Calculations on CuAu-ordered In$_{0.5}$Ga$_{0.5}$P (biaxially strained by +2% in the (001) plane, cell otherwise fixed) with DFT (PBE) yield a m$_h$* (harmonic average over directions) of 0.146 m₀.
Calculations on fcc rhenium with SevenNet-l3i5 (machine-learned potential) yield a longitudinal wave speed c$_L$ in a polycrystal of 4.931 km s⁻¹, a polycrystalline shear wave velocity of 2.176 km s⁻¹ and a θ$_D$^el of 295.8 K. When Re (P63/mmc) is measured, the longitudinal speed of sound is 5.36 km/s (298 K), the transverse speed of sound is 2.89 km/s (ultrasonic) and the Debye temperature is 430 K (calorimetric, low-temperature limit).
With DFT (PBEsol), we obtain for Ti$_2$Cd [I4/mmm, tetragonal] (+1.6% (001) biaxial strain) a lowest zone-centre optic mode frequency (negative when imaginary) of 111.0 cm⁻¹, a phonon-limited basal-plane resistivity at 300 K of 43.07 micro-ohm cm, a phonon-limited electrical resistivity ρ$_c$ at 300 K of 41.69 micro-ohm cm, an electron-phonon coupling constant λ of 0.475 and an average distance an electron travels between collisions at 300 K of 5.644 nm.
With r2SCAN+rVV10, we obtain for CaAl2Si2-type BaCd$_2$As$_2$ a V/N of 27.3 Å³ per atom.
With GW (G0W0 from PBE), we obtain for BeZnSeTe [P3m1, trigonal] a calculated E$_g$^dir of 2.456 eV.
Calculations on MoSi$_3$C$_4$ [P3m1, trigonal] with DFT (PBEsol) (remark: without LO-TO splitting) yield a top zone-centre optical mode of 831 cm⁻¹.
Calculations on niobium (-1.5% (001) biaxial strain) with DFT (PBE) yield a basal-plane ρλ of 3.752 10⁻¹⁶ Ω m² and a (ρλ)_c of 3.868 10⁻¹⁶ Ω m².
Calculations on orthorhombic dicalcium silicide [Pnma, orthorhombic] with DFT (PBEsol) yield a calculated E$_g$^dir of 0.147 eV. In experiments on it, the band gap is 0.9 eV (298 K).
Calculations on tetragonal germanium dioxide with DFT (PBEsol) yield a compression modulus of 231 GPa. As measured, it has a bulk modulus of 265 GPa (rutile type, K' fixed at 4, high-pressure X-ray diffraction).
Calculations on rocksalt hafnium nitride (-0.8% uniaxial deformation along [110]) with DFT (PBE) yield an average DOS within approximately ±0.2 eV of the Fermi level of 0.308 states/eV per atom, a mean carrier speed at the Fermi energy of 10.72 10⁵ m/s, an isotropically averaged Drude plasma energy of 9.127 eV, a directionally averaged resistivity–mean free path product of 6.681 10⁻¹⁶ Ω m², a strain energy of 0.905 meV per atom and an applied uniaxial stress (σ > 0 for tension) of -2.945 GPa. As measured, HfN (Fm-3m) has a plasma energy of 8.01 eV (film, 295 K, Drude-Lorentz fit to published optical spectra).
With DFT (PBEsol), we obtain for gallium arsenide a V/N of 22.7 Å³ per atom. In experiments on GaAs (F-43m), the volume is 22.59 Å³/atom (diffraction).
With DFT (PBEsol), we obtain for B20 PtAl (under 5 GPa) an average DOS within approximately ±0.2 eV of the Fermi level of 0.198 states/eV per atom, a Hill shear modulus of 88.30 GPa, a Young's modulus E in the Hill approximation of 234.5 GPa, a single-crystal elastic constant C11 of 354.7 GPa, a single-crystal elastic constant C12 of 163.2 GPa and a single-crystal elastic constant C44 of 83.65 GPa.
With DFT (PBEsol), we obtain for fluorite-type tin dioxide a V/N of 11.0 Å³ per atom. When SnO2 (P42/mnm) is measured, the volume is 11.91 Å³/atom (diffraction).
With DFT (PBEsol), we obtain for zincblende mercury telluride a compression modulus of 42 GPa. When it is measured, the bulk modulus is 47.5 GPa (zincblende, low-temperature limit).
Calculations on cubic boron arsenide (biaxially strained by +2.4% in the (111) plane, cell otherwise fixed) with DFT (r2SCAN) yield a m$_h$* (harmonic average over directions) of 0.217 m₀, a strain energy of 17.82 meV per atom and a half-trace of the in-plane stress tensor (compression negative) of 8.287 GPa.
Calculations on pyrite-type osmium diselenide with PET-OMAD-S (machine-learned potential) yield a compression modulus of 160 GPa.
With DFT (PBEsol), we obtain for rocksalt scandium antimonide [Fm$\bar{3}$m, cubic] (biaxially strained by +1% in the (110) plane, cell otherwise fixed) a mean nearest-neighbour distance of 2.916 Å, a shortest Sc–neighbor distance in the first coordination shell of 2.916 Å and a largest Sc–ligand distance in the first coordination shell of 2.931 Å.
With DFT (PBEsol), we obtain for Ru$_2$RhPt [I4/mmm, tetragonal] a V/N of 13.8 Å³ per atom.
With vdW-DF2, we obtain for ScPd$_2$Ga [Fm$\bar{3}$m, cubic] an average DOS within approximately ±0.2 eV of the Fermi level of 0.565 states/eV per atom and a mean carrier speed at the Fermi energy of 5.925 10⁵ m/s.
With DFT-LDA, we obtain for B2 cobalt aluminide (under 9 GPa) (remark: without LO-TO splitting) a top zone-centre optical mode of 372 cm⁻¹.
With PET-OMAD-S (machine-learned potential), we obtain for MgTiB$_4$ [Pmmm, orthorhombic] a polycrystalline shear wave velocity of 7.150 km s⁻¹ and a θ$_D$^el of 1126 K.
Calculations on cadmium telluride with WC yield a calculated E$_g$^dir of 0.615 eV. In experiments on it, the band gap is 1.49 eV (300 K).
Calculations on AlWRuC [P$\bar{6}$m2, hexagonal] with DFT (r2SCAN) yield an enthalpy of formation of 0.02 eV/atom.
Calculations on ordered KBr$_{0.5}$Cl$_{0.5}$ [P4/mmm, tetragonal] with hybrid DFT (HSE06) (remark: doubtful: it includes the strain energy of another functional's geometry) yield an energy relative to the composition-weighted average of KCl and KBr in their Fm$\bar{3}$m forms of 9.526 meV per atom.